DFT-PBEsol predicts that SnSiGe2 in I-42d (+1.5% biaxial strain in the (001) plane) has a mean atomic volume of 24.9 A^3/atom.

PBE+D3(BJ) predicts that Y2Bi2Se3Te3 in Cm, No. 8 ((100) plane strained biaxially by -3%) has a directional harmonic mean hole mass ⟨1/mh*⟩⁻¹ of 0.324 mₑ, an E(ε) − E(0) of 14.14 meV atom⁻¹ and an average in-plane normal stress (+ tensile, − compressive) of -2.552 GPa.

DFT-PBEsol gives nisbite (nickel diantimonide) ((001) plane strained biaxially by -1.2%) a calculated energy band gap of 0.00 eV.

DFT-HSE06 gives YGaN2 in P3m1 (-1.2% biaxial strain in the (0001) plane) a calculated energy band gap of 2.18 eV.

MEAM (force field) gives rock salt aluminum nitride ([111] axis strained uniaxially by +2%) an E(ε) − E(0) of 6.383 meV atom⁻¹ and a uniaxial stress (+ tensile, − compressive) of 11.85 GPa.

PET-MAD-S 1.6+D3(BJ) (machine-learned potential) gives the cesium palladium fluoride Cs2PdF6 in Fm-3m, No. 225 a min. optical phonon freq. at Γ (imag. as negative) of 72.21 cm-1.

revTPSS gives Sc4YB2N7 in Cm, No. 8 (remark: doubtful: it includes the strain energy of another functional's geometry) a heat of formation of -1.25 eV atom⁻¹.

DFT-r2SCAN predicts that Li2CdSiS4 in I-4 (remark: without LO-TO splitting) has a highest Γ-point phonon frequency of 507 cm-1.

WC gives LaScO3 (lanthanum scandate) in P3m1, No. 156 a heat of formation of -3.40 eV atom⁻¹.

DFT-PBEsol gives ordered Sn0.875Si0.125 in P3m1, No. 156 ((0001) plane strained biaxially by -1.5%) an E(ε) − E(0) of 4.835 meV atom⁻¹ and an average in-plane normal stress (+ tensile, − compressive) of -1.554 GPa.

DFT-r2SCAN gives bcc tantalum metal ((001) plane strained biaxially by -1%) a D(E) averaged from about 0.2 eV below to about 0.2 eV above EF of 1.269 states/eV per atom and an average band velocity magnitude at EF of 6.107 10⁵ m/s.

MS2 predicts that ordered Sn0.5Ge0.5 in Fmmm, No. 69 has a mean atomic volume of 22.6 A^3/atom.

CHGNet 0.3.0 (machine-learned potential) predicts that the barium calcium hafnium oxide BaCaHf2O6 in Pmm2, No. 25 has a bulk modulus B0 of 139 GPa.

DFT-PBE gives the hafnium zirconium tin oxide HfZrSn2O8 in Pmmm, No. 47 a conduction-band effective mass of 0.30 mₑ.

DFT (LDA) predicts that HfCoNiSi2 in Cmme has a D(E) averaged from about 0.2 eV below to about 0.2 eV above EF of 0.584 states/eV per atom.

HSE06@PBE predicts that a sheet of Sn2SSe has a calculated minimum vertical band gap of 1.389 eV.

vdW-DF-cx gives ordered Ta0.5Nb0.5N in P-6m2, No. 187 a heat of formation of -1.53 eV atom⁻¹.

LAK predicts that In6AlP5As2 in R3m, No. 160 ((0001) plane strained biaxially by +1.5%) has a directional harmonic mean hole mass ⟨1/mh*⟩⁻¹ of 0.244 mₑ.

DFT-PBEsol gives K3NaS2O8 in P-3m1 (at 5 GPa) an ε(0) of 6.1.

DFT-r2SCAN gives zinc-blende GaAs in F-43m (-3% biaxial strain in the (001) plane) a calculated minimum vertical band gap of 1.073 eV. Experiment gives unstrained GaAs (F-43m) a band gap of 1.43 eV (bulk).

PET-OMat-S (machine-learned potential) predicts that the beryllium cadmium oxide BeCd3O4 in I-42m, No. 121 has a polycrystalline shear modulus in the Voigt-Reuss-Hill approximation of 32.00 GPa, a Young's modulus E in the Hill approximation of 87.72 GPa, an elastic tensor component C11 of 141.2 GPa, an elastic tensor component C12 of 100.4 GPa, an elastic tensor component C13 of 100.5 GPa and an elastic tensor component C33 of 132.8 GPa.

PET-MAD-S 1.6 (machine-learned potential) gives CuInTe2 (copper indium telluride) in C2/m, No. 12 a bulk modulus B0 of 55 GPa. In the lab, CuInTe2 (I-42d) shows a bulk modulus of 45.4 GPa.

vdW-DF-cx gives BiSbGa2Te6 in Pm, No. 6 ([010] axis strained uniaxially by -0.75%) a D(E) averaged from about 0.2 eV below to about 0.2 eV above EF of 0.356 states/eV per atom.

DFT-PBE gives the titanium copper gallium boride Ti3Cu3Ga2B in Amm2, No. 38 (remark: doubtful: it includes the strain energy of another functional's geometry) a heat of formation of -0.16 eV atom⁻¹.

DFT-PBEsol predicts that Mo2MnFe intermetallic in P4/mmm, No. 123 has a heat of formation of 0.15 eV atom⁻¹.

WC predicts that Cu3In2GaO6 in P-3m1 (remark: doubtful) has a directional harmonic mean hole mass ⟨1/mh*⟩⁻¹ of 2.947 mₑ.

Stillinger-Weber (force field) predicts that Hg2SSe in P3m1 has a mean atomic volume of 26.6 A^3/atom.

DFT-PBE predicts that Ga3Al3P4As2 in Pmm2, No. 25 (remark: doubtful) has a conduction-band effective mass of 0.16 mₑ.

DFT-r2SCAN gives the zirconium niobium nitride ZrNb5N6 in Cmmm, No. 65 (external pressure of 3 GPa) a maximum first-shell bond length around nitrogen of 2.329 Å and a volume change of -0.983 %.

PBE+D3(BJ) gives 2H-tungsten diselenide (-2.25% biaxial strain in (0001), no Poisson relaxation) a min. optical phonon freq. at Γ (imag. as negative) of 29.99 cm-1.

PET-OMat-S (machine-learned potential) predicts that ordered Ge0.8Si0.2 in C2/m, No. 12 ((100) plane strained biaxially by +1.6%) has an E(ε) − E(0) of 5.006 meV atom⁻¹ and an average in-plane normal stress (+ tensile, − compressive) of 2.132 GPa.

HSE06@PBE gives brownmillerite barium indate ([100] axis strained uniaxially by +2%) a calculated minimum vertical band gap of 2.195 eV. Measurements on Ba2In2O5 (Ima2) find an optical gap of 2.94 eV (at an unstated temperature, by diffuse reflectance spectroscopy, on a polycrystal).